DFT results

Compound & Space group & System & Theory & Remark & Formation energy [eV/atom] & lab value \\
\hline
SrPO3F & P21/c & - & SevenNet-0 (machine-learned potential) & - & -2.9 & - \\
ScZrZn$_{2}$ & P4/mmm, No. 123 & - & rev-vdW-DF2 & doubtful: it includes the strain energy of another functional's geometry & -0.3 & - \\
HgPbSn4TeSSe4 & Cmmm, no. 65 & - & r²SCAN & - & -0.4 & - \\
Ca$_{4}$Sn$_{2}$N & I4$_{1}$/amd, No. 141 & - & GGA-PBEsol & - & -0.8 & - \\
copper germanium selenide & Cmc2$_{1}$, No. 36 & - & MACE-MPA-0 (machine-learned potential) & - & -0.2 & Cu2GeSe3 (Cc): formation enthalpy -170 kJ/mol, or -0.3 eV per atom (at 298 K, by electromotive force measurements) \\
magnesium oxide & P6$_{3}$mc, No. 186 & - & MACE-MPA-0 (machine-learned potential) & - & -2.7 & MgO (Fm-3m): formation enthalpy -601.6 kJ/mol, or -3.118 eV/atom \\
MgRhCoSi & F-43m & - & r²SCAN & - & -0.5 & - \\
InBi$_{3}$S$_{2}$SeTe$_{3}$ & Imm2, No. 44 & - & GGA-PBEsol & - & -0.1 & - \\
rubidium nickel tribromide & P6$_{3}$/mmc, No. 194 & - & optPBE-vdW & not the ground state; doubtful: it includes the strain energy of another functional's geometry & -1.2 & - \\
CaBi$_{2}$O$_{4}$ & R-3m, No. 166 & ultrathin sheet, 1L & rev-vdW-DF2 & - & -1.8 & - \\
SrZn2InGa & I4mm & - & DFT-LDA & doubtful: it includes the strain energy of another functional's geometry & -0.3 & - \\
HgAlGaTe$_{2}$Se$_{2}$ & P1, No. 1 & - & vdW-DF3-opt1 & doubtful: it includes the strain energy of another functional's geometry & -0.4 & - \\
TaWN2 & Pc & - & MACE-MPA-0 (machine-learned potential) & - & -0.6 & - \\
In$_{3}$Se$_{4}$ & P-43m, No. 215 & - & SevenNet-l3i5 (machine-learned potential) & - & -0.5 & - \\
Mg$_{2}$ZnS$_{2}$Se & Cmc2$_{1}$, No. 36 & - & r²SCAN & - & -1.4 & - \\
LaScCu3Ni & P3m1 & - & GGA-PBEsol & - & -0.2 & - \\
Hf4TiC5 & I4/m & - & SG4 & doubtful: it includes the strain energy of another functional's geometry & -1.0 & - \\
FeAsSe & P2$_{1}$/c, No. 14 & - & HSE & - & -0.1 & - \\
Ta$_{2}$NbWC$_{2}$ & P3m1, No. 156 & - & DFT-LDA & doubtful: it includes the strain energy of another functional's geometry & -0.5 & - \\
Zr4Ti2Ni9 & Cm & - & GGA-PBEsol & - & -0.3 & - \\
Zr$_{6}$C$_{5}$O & C2/m, No. 12 & - & r²SCAN & - & -1.4 & - \\
Ti8ZnSb2 & C2/m & - & PET-MAD-S 1.6 (machine-learned potential) & - & -0.3 & - \\
NiTeS & P3m1 & sheet, 1 layer & HSE06+D3(BJ) & doubtful: it includes the strain energy of another functional's geometry & -0.1 & - \\
Cd$_{2}$SnSiAs$_{4}$ & I-4, No. 82 & - & GGA-PBEsol & - & -0.1 & - \\
CsRbNa$_{2}$Cu$_{2}$P$_{2}$ & Pm, No. 6 & - & WC & - & -0.3 & - \\
SrPtAgGa$_{2}$ & P4/nmm, No. 129 & - & r2SCAN-L & doubtful: it includes the strain energy of another functional's geometry & -0.6 & - \\
RuAl$_{2}$ & I4/mmm, No. 139 & - & WC & doubtful: it includes the strain energy of another functional's geometry & -0.7 & - \\
CaRu$_{2}$C$_{2}$ & I4/mmm, No. 139 & - & r2SCAN+SOC & - & 0.0 & - \\
Fe$_{9}$Al$_{8}$In$_{4}$ & P1, No. 1 & - & PET-OMat-S (machine-learned potential) & - & -0.1 & - \\
HfTa$_{2}$WC$_{4}$ & Cm, No. 8 & - & HSE & - & -0.6 & - \\
SrRuPF & P4/nmm, No. 129 & - & r2SCAN+SOC & doubtful: it includes the strain energy of another functional's geometry & -2.3 & - \\
NaFeO6I & P312 & - & HSE & doubtful: it includes the strain energy of another functional's geometry & -0.9 & - \\